Simulation summary

| Crystal | Space group | measured | Theory | Result |
|---|---|---|---|---|
| CaC4O4 | I41/amd | - | HSE06 | calculated minimum direct band gap 5.47 eV |
| orthorhombic perovskite gadolinium orthogallate | - | - | PBE0 | calculated minimum direct band gap 6.45 eV; calculated band gap with SOC 6.44 eV; ρ_calc 8.14 g/cc; signed distance to the hull of all other phases (positive above) 39 meV atom⁻¹ |
| pyrochlore yttrium dititanate | No. 227 | - | HSE06 | calculated minimum direct band gap 4.52 eV; calculated band gap with SOC 4.50 eV |
| NaLa₂(CO₃)₃F | No. 187 | - | HSE06 | calculated minimum direct band gap 6.01 eV |
| Li₂SiS₃ | No. 36 | - | HSE06 | calculated minimum direct band gap 4.35 eV |
| Gd2Mo3O12 | P-421m | - | HSE06 | calculated minimum direct band gap 5.10 eV; calculated band gap with SOC 5.08 eV |
| behierite (tantalum borate) | - | - | r²SCAN | calculated minimum direct band gap 4.07 eV |
| Al2SbAs | I-42d | - | HSE06 | calculated minimum direct band gap 1.83 eV; calculated band gap with SOC 1.68 eV |
| CaPbF₄ | No. 123 | - | r²SCAN | calculated minimum direct band gap 5.13 eV |
| beta-strontium orthosilicate | - | - | HSE06 | calculated minimum direct band gap 6.37 eV; calculated band gap with SOC 6.34 eV |
| chalcopyrite magnesium silicon arsenide | - | band gap 1.83 eV | HSE06 | calculated minimum direct band gap 1.81 eV; calculated band gap with SOC 1.76 eV |
| silicon monoselenide | No. 36 | - | HSE06 | calculated minimum direct band gap 1.14 eV |